DFT results

crystal	symmetry	system	observed	theory	remark	result
InGa3N4	R3m	+4.5% shear strain between [0001] and [1-100]	In0.25Ga0.75N (alloy, wurtzite, P63mc): band gap = 2.71 eV (film, spectroscopic ellipsometry)	MS2	-	calculated minimum direct band gap 0.533 eV
HfCoNiSi2	Cccm	-	-	MACE-MPA-0 (machine-learned potential)	-	B0 172 GPa
Mn4Fe8CoNi	C2	-	-	MACE-MPA-0 (machine-learned potential)	-	mean atomic volume 11.1 Å³ per atom
C10H12N2Se4	P-1	-	-	rVV10	-	density ρ 2.366 g cm⁻³; mean nearest-neighbour distance 1.233 angstrom; a-axis lattice constant 5.796 angstrom; cell length b 7.614 angstrom; lattice parameter c 8.281 angstrom; avg. 1NN shell distance (Se site) 1.931 angstrom
LiFeI4	P2/m	collinear AFM, moments changing sign from one (010) plane to the next	-	r²SCAN+rVV10	-	maximum local spin moment 3.758 Bohr magnetons; E − EFM (reference started ferromagnetic) -48.21 meV per Fe atom
Ti2CrIr2NiIn2	P-4m2	-	-	PBEsol	-	net magnetization 0.15 Bohr magnetons per atom
Ga2B3N5	Cm	-	-	PET-MAD-S 1.6 (machine-learned potential)	-	min. optical phonon freq. at Γ (imag. as negative) 162.2 cm⁻¹
SrCu2F6	C2/m	-	-	r²SCAN	-	near-Fermi-level density of states (DOS, window half-width ≈ 0.2 eV) 0.294 states/eV per atom
Ta2Mo3C2N3	P3m1	-	-	LAK	doubtful: it includes the strain energy of another functional's geometry	enthalpy of formation -0.57 eV/atom
SnSi4C	Imm2	-	-	rSCAN	-	near-Fermi-level density of states (DOS, window half-width ≈ 0.2 eV) 0.113 states/eV per atom
InGe2Te3	Immm	(001) biaxial strain, ε = +3%	-	PBEsol	-	near-Fermi-level density of states (DOS, window half-width ≈ 0.2 eV) 0.417 states/eV per atom; mean biaxial stress (tension positive) 2.491 GPa
VRu5ZrN7	R3m	-	-	MACE-MPA-0 (machine-learned potential)	-	enthalpy of formation 0.05 eV/atom